Computed values

monoclinic NiVTe4 (010) surface (P21/m), 3.6-Å-thick slab by DFT-PBEsol -> E_vac − E_CBM 4.86 eV
MgBe2As2 (P-3m1), neutral Be vacancy, 45-atom cell, from the pure elements by DFT (r2SCAN) -> E_form 1.34 eV
SnSiO4, (010)-oriented film, ~10 Å thick ({110} of the parent tetragonal lattice) by r2SCAN+D3(BJ)-ATM -> computed minimum direct energy gap 1.790 eV
PdNi3 (Pmmm) by DFT-PBEsol -> compression modulus 217 GPa
ThSb (Fm-3m), (001) surface, 9.4 Å film by DFT (r2SCAN) -> DOS within ~0.2 eV of E_F 0.584 states/eV per atom
TiMoS4 (R3m), As substituting for S (site 2 of 4), 1 in 16 by GFN1-xTB (tight binding) (remark: doubtful: it relaxed to a cell whose proportions differ from the given one's by over 8%) -> DOS within ~0.4 eV of E_F 0.441 states/eV per atom
GeSb2Se2Te2, neutral Sb-on-Ge antisite in a sheet, 28-atom cell, from the pure elements by DFT-PBE -> E_form 0.30 eV
rhombohedral SnGe3 (11-20) surface (R3m), film thickness: 4.2 Å, termination: H by DFT (LDA) -> VBM depth below vacuum 4.97 eV
rhombohedral Cs2Rb2Au7Sn2 (R3m) by PBEsol+D3(BJ) -> DOS within ~0.4 eV of E_F 0.262 states/eV per atom
CrSi2-type TaGe2 (0001) surface, 6.7-Å-thick slab by AM05 (remark: doubtful: it includes the strain energy of another functional's geometry) -> surface energy per unit area 2.10 J m-2
trigonal AgCuZn3 (11-20) surface (P3m1), 4.2-Å-thick slab by DFT-PBE -> average nearest-neighbor distance 2.542 Å, extent of the slab's atomic coordinates along the surface normal 2.681 Å, minimum atomic pair distance r_min 2.479 Å
orthorhombic LiBiCl2Br2 (Cmmm), 2D sheet, 3-layer slab by PBEsol+D3(BJ) -> computed minimum direct energy gap 2.901 eV
TiNbO4, (100)-oriented film, ~10 Å thick ({110} of the parent tetragonal lattice) by RPBE -> computed bandgap energy 0.00 eV
cubic CoAl (P213), neutral Al-on-Co antisite, 32 atoms/cell by DFT (r2SCAN) (remark: doubtful: the average over energy may be far from the value at the Fermi level itself, and can even change the other way) -> DOS within ~0.4 eV of E_F 0.596 states/eV per atom
orthorhombic AlB2N3 (Imm2), O at the N position (4-fold site), 1 in every 15 substituted by SevenNet-0 (machine-learned potential) -> substitutional energy -2.24 eV
Hg6SSe2Te3 (P3m1), neutral Se vacancy (site 2 of 2), 36-atom cell by DFT (r2SCAN) -> avg. 1NN radial relaxation around the defect (+ outward, − inward) -0.026 Å, maximum host-atom displacement 2.136 Å
fcc Au by DFT-PBE -> lattice parameter a 4.156 Å; vs measured: a = 4.079 Å (fcc, 298 K, X-ray diffraction)
monoclinic Ta3V3B4 (P2/m), neutral vacant B site (site 1 of 2), pure-element reservoirs, 30-atom supercell by DFT-PBEsol -> E_form 3.09 eV
periclase (MgO), (110) face, 14.9-Å-thick slab by DFT (r2SCAN) -> E_vac − E_CBM 2.14 eV; vs measured: MgO (Fm-3m): electron affinity 1 eV
TiO2-II (Pbcn), (001) surface, 9.8 Å film by hybrid DFT (HSE06) -> VBM depth below vacuum 7.98 eV; vs measured: TiO2 (P42/mnm): ionisation energy 7.36 eV (single crystal, (001) face, photoelectron spectroscopy)
monoclinic HfZrO4 (Pc) by DFT-PBE (remark: doubtful) -> average nearest-neighbor distance 2.087 Å
cubic Zr3TiC4 (Pm-3m), neutral Ti-on-Zr antisite, pure-element reservoirs, 32-atom supercell by DFT (r2SCAN) -> E_form 0.34 eV
tetragonal WRuN (100) surface (P4/nmm), 4.2-Å-thick slab by DFT (r2SCAN) -> DOS within ~0.2 eV of E_F 0.665 states/eV per atom
orthorhombic PtNiGe2 (Pmn21) by SevenNet-l3i5 (machine-learned potential) -> ΔE_f -0.42 eV/atom
RuCo4 (C2/m), (001) surface, 5.3 Å film by DFT (r2SCAN) (remark: doubtful) -> WF 4.34 eV
rhombohedral InGaNSb (11-20) surface (R3m), 7.8-Å-thick slab by DFT-PBEsol -> average nearest-neighbor distance 2.139 Å, extent of the slab's atomic coordinates along the surface normal 7.254 Å, minimum atomic pair distance r_min 1.861 Å
orthorhombic MgHf2Zr (Pmm2) by DFT-PBEsol -> lattice parameter a 3.094 Å, length of lattice vector b 15.20 Å, lattice constant c 5.474 Å
ZrSn3Se8 (P-3m1), sheet, 2 layers by revTPSS -> E_vac − E_CBM 5.78 eV
orthorhombic W2MoSi6 (C222), neutral Mo-on-W antisite, pure-element reservoirs, 36-atom supercell by PET-OMAD-S (machine-learned potential) -> E_form -0.57 eV
tetragonal NaGe5 (P-421m), In at the Ge position (7-fold site), 5% In-doped by DFT (r2SCAN) -> lattice parameter a 5.622 Å, lattice constant c 8.005 Å, mean dopant-site bond length (CN = 7) 2.956 Å, relative variation of the volume per atom 2.154 %
SnSi6C7 (R3m) by GFN1-xTB (tight binding) -> compression modulus 201 GPa
OsCoSb4 (P2/m) by DFT (LDA) (remark: doubtful) -> DOS within ~0.2 eV of E_F 0.174 states/eV per atom